Simulation summary

TiReS2Se2 (P-6m2) (-0.75% isotropic strain within the (0001) plane) was studied in LAK (remark: doubtful), where its total magnetic moment per atom equals 0.2 μ_B/atom. Within LDA, the Ba-Al compound BaAl4 (I4/mmm) is found to have a V/N of 22 Å3/atom. PbGeC2 (P3m1) (in the unit cell of PbSiC2) was studied in PBEsol, where its mean nearest-neighbour (NN) spacing equals 2.029 Å and its average distance from the Ge site to its 4 nearest neighbors equals 2.016 Å. HfV3Se8 (hafnium vanadium selenide) (P1) (in the unit cell of HfZr3Se8) was studied in PBE, where its density of states within about 0.4 eV of the Fermi energy equals 0.566 states/eV per atom, its DOS spin polarization near EF equals 73.54 % and its largest local magnetic moment (spin contribution) equals 1.932 Bohr magnetons. PtVGeSi (Pm) (-3% isotropic strain within the (001) plane) was studied in PET-OMat-S (machine-learned potential), where its V/N equals 15 Å3/atom. WMo3Te8 (tungsten molybdenum telluride) (P-6m2) was studied in r2SCAN+rVV10, where its computed min. direct gap equals 0.919 eV. Within PBE, rutile molybdenum dioxide (P42/mnm) ([110] axis strained uniaxially by -2%) is found to have a mean transverse strain ε_trans of 0.350 %. Within PBE+D3(BJ), W3NbS4Te4 (P3m1) (remark: doubtful) is found to have a density of states within about 0.4 eV of the Fermi energy of 0.263 states/eV per atom. Within PBE, naquite (iron monosilicide) is found to have a cell parameter a of 4.448 Å, a ρ of 6.336 g/cm3, a mean nearest-neighbour (NN) spacing of 2.277 Å, a minimum first-shell coordination distance d_min of Fe of 2.277 Å and a largest Fe–ligand distance in the first coordination shell of 2.727 Å. In experiments on FeSi (P213), a = 4.49 Å (cubic) and the density is 6.1 g/cm³ (cubic, 298 K). HfMoS4 (P-4m2) was studied in PBEsol, where its DOS spin polarization near EF equals 8.99 %. Within MACE-MPA-0 (machine-learned potential), Fe2Co4InSb (R-3m) is found to have a minimum optical phonon frequency ω_min at the Γ point (imaginary modes negative) of 80.03 1/cm. Within PBEsol, W3MoO12 (tungsten molybdenum oxide) (I4mm) (-2% isotropic strain within the (001) plane) (remark: doubtful) is found to have a hole effective mass mh* harmonically averaged over directions of 1.564 m₀. rock-salt magnesium selenide was studied in r²SCAN, where its cell parameter a equals 5.472 Å, its ρ equals 4.186 g/cm3 and its mean nearest-neighbour (NN) spacing equals 2.736 Å. In the lab, MgSe (Fm-3m) shows a = 5.46 Å (rock salt, 300 K, X-ray diffraction) and a density of 4.21 g/cm³ (rock salt). Within HSE03, CsLiCoF4 (cesium lithium cobalt fluoride) (P4/mmm) (at 3 GPa) is found to have a computed band-gap energy of 0.0 eV. Within PBEsol, zinc-blende copper(I) chloride (-0.75% isotropic strain within the (110) plane) (remark: without LO-TO splitting) is found to have a highest Γ-point phonon frequency of 195 1/cm. In experiments on unstrained CuCl (F-43m), the highest zone-centre phonon is 173 cm⁻¹ (single crystal, 80 K, Raman). Mg6S5Se (P3m1) was studied in PBE+D3(BJ), where its hole effective mass mh* harmonically averaged over directions equals 0.722 m₀. BaPbHf2O6 (P4/mmm) was studied in r²SCAN (remark: doubtful: it includes the strain energy of another functional's geometry), where its enthalpy of formation equals -3.3 eV atom⁻¹. Within SevenNet-l3i5 (machine-learned potential), Co2Ni3Si10 (cobalt nickel silicide) (Immm) (remark: without LO-TO splitting) is found to have a highest Γ-point phonon frequency of 418 1/cm. Within MACE-MPA-0 (machine-learned potential), LiCu2F5 (lithium copper fluoride) (Cmcm) ([001] axis strained uniaxially by +2.4%) is found to have a V/N of 13 Å3/atom. Sc2GeSiO7 (Cm) ((010)-plane biaxial strain: +2.4%, cell clamped out of plane) was studied in PET-OMAD-S (machine-learned potential), where its total energy per atom referenced to zero strain equals 14.44 meV/atom and its average in-plane stress (tensile positive) equals 7.760 GPa. Within PBE, Cs2Rb2Cl3Br (P4mm) is found to have a V/N of 36 Å3/atom. Within SevenNet-l3i5+D3(BJ) (machine-learned potential), HfSiC2 (P63mc) (remark: without LO-TO splitting) is found to have a highest Γ-point phonon frequency of 801 1/cm. Within PBE, Hg2Zn5S6Se (R3m) is found to have a cell parameter a of 3.965 Å, a c of 69.20 Å, a ρ of 5.286 g/cm3, a mean nearest-neighbour (NN) spacing of 2.398 Å, a minimum first-shell coordination distance d_min of Hg of 2.537 Å and a largest Hg–ligand distance in the first coordination shell of 2.640 Å. SnReS3Se (P3m1) was studied in PBE+D3(BJ), where its V/N equals 20 Å3/atom. YAlO3 (yttrium orthoaluminate) (Imma) ([001] axis strained uniaxially by +1.5%) was studied in PBEsol, where its minimum optical phonon frequency ω_min at the Γ point (imaginary modes negative) equals 106.6 1/cm, its ε∞ (isotropic average) equals 4.273 and its static refractive index n(0) averaged over directions equals 2.067. Experimentally, unstrained YAlO3 (Pnma) has a refractive index of 1.96. Experimentally, unstrained YAlO3 (orthorhombic distorted perovskite (Pbnm), Pnma) has an electronic permittivity of 3.625 (single crystal, along b, 300 K, spectroscopic ellipsometry). Within rev-vdW-DF2, FeNbTe4 (iron niobium telluride) (Pm) is found to have a V/N of 24 Å3/atom. Within PET-OMAD-S (machine-learned potential), TaNbC (tantalum niobium carbide) (P3m1) ([0001] axis strained uniaxially by -1.5%) is found to have a V/N of 14 Å3/atom. Within MACE-MPA-0 (machine-learned potential), Sr7CaSn8O24 (strontium calcium tin oxide) (Pm-3m) is found to have a V/N of 14 Å3/atom. Within r²SCAN, FeSi2 (iron disilicide) (P4/mmm) is found to have a density of states within about 0.2 eV of the Fermi energy of 0.356 states/eV per atom and an average Fermi velocity of 2.468 10⁵ m/s. Within GFN1-xTB (tight binding), AgCuCl2 (silver copper chloride) (R3m) is found to have an electron band mass of 0.69 m₀. ReCoGe2 (rhenium cobalt germanide) (P21) (in the unit cell of ReCoSi2) was studied in PBE, where its density of states within about 0.2 eV of the Fermi energy equals 0.419 states/eV per atom. TiMoS4 (titanium molybdenum sulfide) (P-6m2) (-1.5% isotropic strain within the (0001) plane) was studied in r2SCAN+rVV10 (remark: doubtful), where its density of states within about 0.2 eV of the Fermi energy equals 0.129 states/eV per atom.